Simulation summary

## GaKCl<sub>2</sub>Br<sub>2</sub> (space group C2/m, no. 12), lattice fixed to that of TlGaCl<sub>2</sub>Br<sub>2</sub>
HSE06@PBE results
computed smallest direct gap: 2.755 eV

## GaMg<sub>6</sub>LiO<sub>8</sub> (space group P4/mmm, no. 123), uniaxial [110] strain of -2%
CHGNet 0.3.0 (machine-learned potential) results
energy relative to the unstrained cell: 2.601 meV/atom
uniaxial stress, positive in tension: -4.478 GPa

## GaCdS<sub>2</sub>Cl (space group P2/m, no. 10)
GGA-PBE results
formation energy: -0.53 eV/atom

## D019 Co<sub>3</sub>W (space group P6<sub>3</sub>/mmc, no. 194)
GGA-PBE results
density of states within about 0.2 eV of the Fermi level: 0.735 states/eV per atom
spin polarisation near the Fermi level: -8.10 %
largest spin moment on one atom: 0.307 μB

## Ti<sub>4</sub>CaSe<sub>8</sub> (space group R-3m, no. 166)
GFN1-xTB (tight binding) results
remark: doubtful: it relaxed to a cell whose proportions differ from the given one's by over 8%
volume: 19.1 Å³/atom

## rutile FeF<sub>2</sub> (space group P4<sub>2</sub>/mnm, no. 136), uniaxial [001] strain of +1%
GGA-PBEsol results
volume: 12.0 Å³/atom
lab value: unstrained FeF2 (P42/mnm): volume 12.17 Å³/atom (diffraction)

## CdI2-type HfSe<sub>2</sub>
PET-MAD-S 1.6+D3(BJ) (machine-learned potential) results
remark: without LO-TO splitting
highest zone-center phonon frequency: 229 cm-1

## ordered Hf<sub>0.25</sub>Ti<sub>0.75</sub>O<sub>2</sub> (space group Cmmm, no. 65), +1.5% biaxial strain parallel to (010)
GGA-PBE results
remark: doubtful
mean electron effective mass: 1.08 m_e